Relaxed structures from a DFT study of interstitial Cr in CeO2 (Fm-3m)

They can include metastable forms and reference structures, such as a clean host or a free molecule. Learned potentials proposed many of the starting structures, and made any amorphous part.

A periodic cell (Ce20CrO40, charge +4, atomic moments summing to 1.8 μB), relaxed in r2SCAN with forces of up to 0.21 eV/Å left:
61
Lattice="-2.7188 5.4377 8.1565 8.1565 5.4377 2.7188 -8.1565 5.4377 -2.7188" pbc="T T T"
O -6.746 6.751 -1.302
Ce -5.39 5.41 -0.052
Ce -2.713 2.682 0.004
Ce -2.7 8.182 -0.034
Ce -0.058 5.382 0.062
O -4.075 4.087 1.303
O 1.312 6.749 1.296
O -4.148 6.776 1.342
O -1.425 6.792 1.338
O -4.039 9.505 1.34
O -1.326 9.512 1.309
O 1.348 4.045 1.399
O -1.38 4.083 1.439
O 4.068 4.093 1.36
O 4.057 6.775 1.432
O 1.366 9.492 1.358
O -7.152 7.141 1.685
Ce -0.028 2.645 2.556
Ce -2.757 5.472 2.668
Ce -5.217 8.182 2.742
Ce -0.043 8.175 2.669
Ce -2.717 10.882 2.681
Ce 2.703 5.417 2.768
Cr -8.035 8.388 2.856
O -1.483 12.092 3.909
O -1.38 6.72 4.047
O 6.831 6.777 3.955
O 1.355 6.921 4.037
O -6.939 9.405 3.956
O -9.372 9.553 4.03
O 1.368 9.654 4.034
O -4.035 6.817 4.053
O 4.07 6.802 4.097
O -1.368 9.4 4.083
O -4.104 9.555 4.13
O -4.171 12.265 4.08
O 1.358 4.142 4.238
O -1.061 3.74 4.348
Ce 0.013 5.746 5.439
Ce 2.735 8.207 5.396
Ce -0.035 10.735 5.403
Ce -2.88 13.561 5.373
Ce -2.754 8.175 5.481
Ce -5.425 10.911 5.45
O -1.048 12.576 6.416
O -4.098 6.778 6.739
O 4.144 9.55 6.732
O 1.354 6.827 6.809
O -1.369 6.91 6.826
O -6.787 9.534 6.769
O 1.375 9.534 6.784
O -1.39 9.643 6.836
O -6.738 12.243 6.788
O -3.994 12.195 6.792
O 1.389 12.358 6.849
O -4.098 9.508 6.855
Ce -2.7 5.416 8.1
Ce 2.701 10.912 8.138
Ce 0.031 8.211 8.192
Ce 0.009 13.562 8.384
O 4.08 9.505 9.468

A periodic cell (Ce20CrO40, charge +6), relaxed in r2SCAN with forces of up to 0.29 eV/Å left:
61
Lattice="-2.7188 5.4377 8.1565 8.1565 5.4377 2.7188 -8.1565 5.4377 -2.7188" pbc="T T T"
O -6.726 6.704 -1.293
Ce -5.347 5.344 -0.116
Ce -2.716 2.649 0
Ce -2.718 8.174 -0.004
Ce -0.093 5.342 0.111
O -4.073 4.055 1.25
O 1.289 6.703 1.286
O -4.225 6.767 1.33
O 1.4 9.419 1.345
O -1.311 9.501 1.33
O 1.319 3.982 1.367
O 4.03 4.064 1.385
O -1.462 6.785 1.351
O -3.992 9.484 1.386
O -1.404 4.053 1.495
O 4.042 6.763 1.489
O -7.2 7.242 1.797
Ce -0.019 2.599 2.432
Ce -2.803 5.491 2.636
Ce -5.17 8.186 2.743
Ce -0.056 8.172 2.658
Cr -8.157 8.308 2.714
Ce -2.692 10.896 2.709
Ce 2.698 5.382 2.792
O -7.185 9.176 3.777
O 6.835 6.761 3.943
O -1.429 12.144 3.904
O -1.394 6.683 4.037
O -4.02 6.854 4.035
O 1.347 6.972 4.04
O -9.598 9.657 3.984
O 1.38 9.703 4.019
O 4.083 6.779 4.135
O -1.372 9.398 4.11
O -4.136 12.291 4.116
O 1.441 4.214 4.167
O -4.158 9.564 4.152
O -0.973 3.741 4.373
Ce 0 5.819 5.435
Ce 2.768 8.169 5.376
Ce 0.001 10.617 5.436
Ce -2.989 13.624 5.408
Ce -2.765 8.171 5.496
Ce -5.353 10.931 5.515
O -0.958 12.682 6.351
O -4.083 6.779 6.734
O -6.754 9.489 6.658
O 4.16 9.565 6.717
O 1.395 6.681 6.833
O -1.344 6.974 6.829
O 1.372 9.395 6.758
O -6.695 12.222 6.8
O -3.929 12.202 6.822
O -4.085 9.492 6.9
O -1.379 9.706 6.852
O 1.428 12.139 6.965
Ce 0.058 8.173 8.213
Ce 2.693 10.892 8.161
Ce 0.016 13.472 8.434
O 3.993 9.484 9.484
Ce 5.458 10.821 10.796

A periodic cell (Ce20CrO40, charge +6, atomic moments summing to 1.8 μB), relaxed in r2SCAN with forces of up to 0.13 eV/Å left:
61
Lattice="-2.7188 5.4377 8.1565 8.1565 5.4377 2.7188 -8.1565 5.4377 -2.7188" pbc="T T T"
O -6.732 6.712 -1.305
Ce -5.353 5.34 -0.098
Ce -2.71 2.648 -0.006
Ce -2.723 8.149 0
Ce -0.084 5.364 0.077
O -4.054 4.033 1.275
O 1.3 6.713 1.285
O 1.38 9.435 1.317
O -1.345 9.51 1.333
O 1.349 4.011 1.376
O -1.377 4.061 1.44
O 4.05 4.059 1.412
O -4.21 6.737 1.35
O -1.454 6.782 1.355
O -4.044 9.466 1.408
O 4.039 6.752 1.476
O -7.292 7.261 1.764
Ce 0.014 2.639 2.437
Ce -2.763 5.461 2.671
Ce -0.05 8.191 2.661
Cr -8.183 8.521 2.705
Ce -2.729 10.822 2.672
Ce 2.683 5.395 2.784
Ce -5.223 8.096 2.772
O -7.079 9.189 3.861
O -9.485 9.684 3.908
O -1.374 6.746 4.041
O 6.835 6.753 3.99
O 1.374 6.977 4.03
O 1.389 9.702 4.033
O -1.445 12.111 3.974
O 4.094 6.732 4.126
O -4.009 6.818 4.056
O -1.372 9.436 4.094
O -4.159 9.527 4.122
O -4.105 12.242 4.091
O 1.302 4.22 4.203
O -1.116 3.748 4.258
Ce 0.005 5.845 5.434
Ce 2.775 8.179 5.392
Ce -2.98 13.589 5.425
Ce -2.755 8.186 5.479
Ce 0.04 10.686 5.479
Ce -5.388 10.893 5.483
O -0.958 12.713 6.337
O -6.771 9.475 6.688
O 4.148 9.544 6.742
O 1.406 6.723 6.825
O -4.074 6.763 6.76
O -1.349 6.983 6.836
O 1.383 9.393 6.784
O -1.368 9.708 6.847
O -6.71 12.204 6.8
O -3.98 12.185 6.811
O -4.085 9.489 6.865
O 1.458 12.074 6.934
Ce -2.685 5.399 8.079
Ce 0.065 8.178 8.213
Ce 2.708 10.865 8.174
Ce 0.02 13.468 8.393
O 4.04 9.479 9.509

A periodic cell (Ce39CrO78, charge +6), relaxed in r2SCAN with forces of up to 0.12 eV/Å left:
118
Lattice="-8.1565 5.4377 8.1565 -8.1565 -8.1565 5.4377 8.1565 5.4377 8.1565" pbc="T T T"
O -1.314 -1.4 1.315
Ce -2.603 -0.107 2.598
O -1.323 -1.386 4.028
O -4.041 -1.242 4.047
O -1.479 1.326 4.029
O -4.081 -4.053 4.08
O 1.295 1.37 4.053
O -4.485 1.781 4.499
Ce -2.711 -2.721 5.422
Ce -5.441 -0.273 5.445
Ce 0.037 -0.009 5.405
Ce -2.401 2.719 5.448
Ce 2.717 2.725 5.432
Cr -5.434 2.829 5.441
Ce -5.448 -5.368 5.472
O -6.386 1.791 6.391
O -4.442 3.744 6.454
O -6.764 -6.767 6.772
O -4.102 -4.071 6.807
O -6.811 -4.018 6.808
O -4.117 -1.419 6.78
O -1.394 -1.316 6.753
O -6.845 -1.228 6.841
O -1.239 1.4 6.772
O 1.421 1.37 6.786
O 1.303 4.077 6.816
O 4.028 4.074 6.787
O -6.854 4.191 6.795
O -3.97 1.315 6.938
O -1.47 4.123 6.852
Ce -8.133 -5.43 8.113
Ce 2.722 5.38 8.133
Ce -5.441 -2.723 8.213
Ce -2.738 0.039 8.169
Ce 0.034 2.728 8.201
Ce -8.269 -0.113 8.271
Ce -5.41 2.705 8.476
O -6.826 1.325 9.43
O -4.027 4.124 9.418
O -9.42 -4.109 9.543
O -6.745 -4.08 9.522
O -4.022 -4.05 9.52
O -6.839 -1.383 9.548
O -4.116 -1.333 9.541
O -1.402 -1.307 9.467
O -9.544 1.322 9.546
O 1.35 1.33 9.508
O -1.372 1.417 9.52
O 1.397 4.064 9.541
O 4.125 4.052 9.487
O -9.556 -1.394 9.568
O -4.1 1.395 9.638
O -6.76 4.069 9.57
O -1.316 4.138 9.563
Ce 2.714 2.69 10.848
Ce -8.124 -2.701 10.906
Ce -2.746 -2.67 10.875
Ce -10.861 0.041 10.895
Ce -5.434 -0.032 10.934
Ce -0.042 0.049 10.864
Ce -8.16 2.709 10.889
Ce -2.68 2.739 10.919
Ce 0.016 5.442 10.902
Ce -5.438 5.498 10.889
O 1.248 6.735 12.121
O -6.78 -1.365 12.22
O -1.344 -1.358 12.192
O 1.376 -1.242 12.209
O -9.515 1.371 12.232
O -6.793 1.365 12.234
O -1.36 1.366 12.244
O 1.342 1.385 12.236
O -6.776 4.09 12.232
O -4.069 4.091 12.194
O -4.144 6.811 12.236
O -12.203 -1.41 12.268
O -4.067 -1.366 12.283
O -9.488 -1.321 12.28
O -4.062 1.363 12.265
O 1.391 4.016 12.278
O -1.344 4.086 12.287
O -1.481 6.829 12.269
Ce -8.175 0.027 13.569
Ce -2.684 -0.006 13.575
Ce -0.035 2.704 13.612
Ce -5.43 2.752 13.554
Ce -2.752 5.398 13.597
Ce -0.315 8.155 13.581
Ce -10.775 -2.601 13.704
O -1.309 -1.407 14.9
O -6.771 -1.349 14.852
O -4.106 1.325 14.904
O -9.551 1.417 14.918
O -6.836 4.104 14.915
O -4.115 4.055 14.936
O -4.015 6.781 14.945
O -1.453 9.494 14.917
O -12.201 -1.319 14.974
O -9.49 -1.303 14.986
O -1.381 1.322 14.964
O -6.839 1.39 15.037
O -1.411 4.031 15.015
O -1.239 6.749 14.988
O -4.035 -1.405 15.064
Ce -5.457 -0.027 15.998
Ce -8.261 2.836 16.203
Ce -10.915 0.039 16.296
Ce -2.754 2.687 16.326
Ce -5.44 5.472 16.254
Ce -2.749 8.132 16.324
O -9.406 1.415 17.63
O -6.845 3.999 17.625
O -4.02 1.454 17.666
O -4.103 4.185 17.674
O -4.096 6.821 17.665
O -6.428 1.013 18.015
Ce -5.443 3.079 19.023
Ce -8.12 2.726 21.704

A periodic cell (Ce20CrO40, charge +6), relaxed in r2SCAN with forces of up to 0.24 eV/Å left:
61
Lattice="-2.7188 5.4377 8.1565 8.1565 5.4377 2.7188 -8.1565 5.4377 -2.7188" pbc="T T T"
O -6.696 6.739 -1.351
O -4.079 4.401 -1.293
Ce -2.696 2.835 0.089
Ce -5.521 5.324 0.132
Ce -0.013 10.894 0.061
Ce -2.641 8.073 0.286
O -4.093 6.741 1.233
O 1.372 4.039 1.336
O 1.351 6.789 1.343
O -4.096 9.476 1.277
O -1.346 9.508 1.329
O -1.352 4.103 1.377
O -6.824 6.766 1.356
O 4.042 7.096 1.38
O 1.324 9.509 1.444
O -4.074 4.023 1.526
O -1.364 6.773 1.465
Ce -5.484 8.204 2.605
Ce -0.009 2.712 2.731
Ce -2.672 5.415 2.735
Ce 2.67 5.47 2.694
Ce -2.72 10.875 2.695
Ce 0.01 8.122 2.759
O 1.319 4.07 4.046
O 1.363 6.733 4.004
O 4.08 6.746 4.04
O -4.042 6.82 3.976
O -4.08 9.472 3.993
O -1.36 9.517 4.033
O -1.467 4.028 4.086
O -1.351 6.776 4.112
O 6.837 6.816 4.097
O -9.646 9.509 4.139
O -6.825 9.459 4.078
O -4.067 12.158 4.069
O -1.345 12.196 4.085
O 1.344 9.448 4.204
Ce 2.702 7.961 5.336
Ce -5.366 10.743 5.336
Ce -0.045 5.401 5.436
Ce -2.665 8.209 5.366
Ce -0.029 10.886 5.397
Ce -2.595 13.443 5.473
O -6.173 12.871 6.161
O 1.269 6.689 6.656
O -4.065 9.479 6.742
O -1.318 9.505 6.738
O 1.324 12.279 6.741
O -1.455 6.781 6.807
O -4.073 6.852 6.847
O -1.292 12.218 6.792
O -3.944 12.171 6.885
O 1.458 9.355 7.013
O 3.796 9.275 7.094
Ce -0.293 8.085 8.082
Ce -2.703 10.875 8.153
Ce 2.695 11.572 8.165
Ce -0.102 13.7 8.179
Cr 2.552 8.895 8.318
O 3.817 9.399 9.433
O 1.453 9.78 9.352

A periodic cell (Ce20CrO40, charge +6), relaxed in HSE06:
61
Lattice="-2.7188 5.4377 8.1565 8.1565 5.4377 2.7188 -8.1565 5.4377 -2.7188" pbc="T T T"
O -6.727 6.691 -1.285
Ce -5.337 5.332 -0.123
Ce -2.718 2.668 -0.003
Ce -2.719 8.193 -0.003
Ce -0.101 5.332 0.117
O -4.074 4.051 1.241
O 1.296 3.949 1.334
O 1.29 6.691 1.279
O -4.239 6.781 1.331
O -1.475 6.809 1.349
O -1.284 9.522 1.342
O 4.003 4.085 1.372
O 1.423 9.387 1.377
O -3.944 9.487 1.391
O -1.393 4.076 1.513
O 4.044 6.805 1.503
O -7.167 7.24 1.807
Ce -0.011 2.6 2.403
Ce -2.833 5.532 2.616
Cr -8.156 8.193 2.715
Ce -5.128 8.248 2.719
Ce -0.065 8.162 2.654
Ce -2.65 10.914 2.722
Ce 2.706 5.384 2.799
O -7.237 9.103 3.732
O 6.832 6.806 3.93
O -1.357 12.075 3.88
O -1.394 6.603 4.039
O -4.037 6.913 4.013
O -9.695 9.698 4.025
O 1.387 9.731 4.031
O 1.539 4.256 4.125
O 1.323 7.001 4.067
O -1.36 9.329 4.122
O -4.159 9.608 4.147
O -4.12 12.352 4.138
O 4.09 6.777 4.155
O -0.919 3.666 4.419
Ce 0 5.795 5.435
Ce 2.778 8.158 5.371
Ce 0.001 10.549 5.435
Ce -3.027 13.685 5.431
Ce -2.778 8.159 5.498
Ce -5.324 10.97 5.534
O -0.989 12.68 6.344
O -6.764 9.514 6.638
O -4.09 6.777 6.714
O 1.361 9.329 6.748
O 4.159 9.607 6.723
O 1.394 6.603 6.831
O -1.322 7.004 6.802
O -1.388 9.734 6.838
O -6.682 12.246 6.802
O -3.917 12.218 6.819
O -4.083 9.489 6.909
O 1.355 12.073 6.99
Ce 2.651 10.915 8.149
Ce 0.066 8.161 8.216
Ce 0.012 13.474 8.467
O 3.944 9.486 9.479
Ce 5.45 10.823 10.79

A periodic cell (Ce20CrO40, charge +6), relaxed in DD-RSH-CAM:
61
Lattice="-2.7188 5.4377 8.1565 8.1565 5.4377 2.7188 -8.1565 5.4377 -2.7188" pbc="T T T"
O -6.744 6.675 -1.287
Ce -5.337 5.318 -0.132
Ce -2.717 2.664 -0.002
Ce -2.719 8.202 -0.003
Ce -0.101 5.318 0.128
O -4.068 4.029 1.246
O 1.305 3.939 1.338
O 1.307 6.675 1.28
O -4.24 6.765 1.345
O -1.47 6.836 1.342
O -1.287 9.561 1.347
O 4.006 4.124 1.368
O 1.414 9.376 1.373
O -3.949 9.466 1.374
O -1.378 4.096 1.516
O 4.06 6.832 1.495
O -7.166 7.25 1.815
Ce -0.015 2.591 2.402
Ce -2.842 5.55 2.616
Cr -8.157 8.181 2.716
Ce -0.067 8.163 2.653
Ce -5.127 8.265 2.711
Ce -2.644 10.918 2.718
Ce 2.712 5.385 2.801
O -7.25 9.082 3.724
O 6.817 6.831 3.938
O -1.331 12.053 3.887
O -1.396 6.588 4.03
O -4.045 6.929 4.021
O -9.697 9.716 4.01
O 1.396 9.74 4.028
O 1.54 4.273 4.138
O 1.322 7.014 4.076
O -1.354 9.309 4.121
O -4.157 9.628 4.129
O -4.113 12.367 4.13
O 4.087 6.742 4.151
O -0.906 3.645 4.426
Ce 0 5.787 5.435
Ce 2.781 8.154 5.368
Ce 0.001 10.543 5.435
Ce -3.029 13.703 5.439
Ce -2.781 8.155 5.502
Ce -5.314 10.986 5.534
O -0.991 12.689 6.336
O -6.779 9.534 6.636
O -4.087 6.742 6.718
O 1.354 9.309 6.748
O 4.158 9.629 6.741
O 1.396 6.587 6.841
O -1.32 7.017 6.793
O -1.399 9.743 6.839
O -3.916 12.201 6.806
O -6.686 12.273 6.808
O -4.089 9.467 6.905
O 1.329 12.051 6.985
Ce 0.069 8.164 8.218
Ce 2.645 10.917 8.152
Ce 0.016 13.465 8.467
O 3.95 9.465 9.496
Ce 5.445 10.823 10.788

A periodic cell (Ce20CrO40, charge +6), relaxed in r2SCAN with forces of up to 0.19 eV/Å left:
61
Lattice="-2.7188 5.4377 8.1565 8.1565 5.4377 2.7188 -8.1565 5.4377 -2.7188" pbc="T T T"
O -6.723 6.722 -1.292
Ce -5.356 5.364 -0.098
Ce -2.72 2.673 -0.003
Ce -2.719 8.196 -0.003
Ce -0.082 5.364 0.091
O 1.316 3.996 1.332
O -4.075 4.069 1.256
O 1.286 6.723 1.287
O -4.215 6.787 1.329
O -1.302 9.515 1.342
O 4.021 4.078 1.372
O -1.46 6.801 1.354
O 1.402 9.433 1.38
O -3.969 9.51 1.391
O -1.389 4.079 1.493
O 4.044 6.794 1.471
O -7.153 7.2 1.775
Ce 0.003 2.636 2.429
Ce -2.81 5.505 2.637
Cr -8.157 8.175 2.712
Ce -5.153 8.226 2.724
Ce -0.055 8.163 2.67
Ce -2.667 10.912 2.723
Ce 2.71 5.395 2.773
O -7.21 9.122 3.73
O -1.358 12.124 3.936
O -1.397 6.642 4.045
O 6.831 6.794 3.96
O -4.046 6.874 4.033
O 1.388 9.678 4.035
O 1.488 4.193 4.095
O 4.091 6.792 4.134
O 1.333 6.946 4.057
O -1.374 9.371 4.105
O -9.645 9.635 4.055
O -4.111 12.311 4.118
O -4.149 9.583 4.151
O -0.948 3.688 4.417
Ce -0.002 5.758 5.436
Ce 2.766 8.153 5.379
Ce 0.002 10.568 5.435
Ce -3.004 13.664 5.426
Ce -2.764 8.153 5.492
Ce -5.347 10.944 5.516
O -1.003 12.641 6.374
O -4.091 6.792 6.736
O -6.768 9.518 6.657
O 4.15 9.584 6.72
O 1.398 6.64 6.824
O -1.332 6.95 6.812
O 1.374 9.368 6.765
O -1.388 9.682 6.834
O -6.696 12.239 6.798
O -3.94 12.226 6.822
O -4.081 9.506 6.894
O 1.358 12.119 6.934
Ce 2.669 10.911 8.148
Ce 0.055 8.161 8.202
Ce -0.002 13.511 8.439
O 3.97 9.509 9.48
Ce 5.448 10.834 10.816
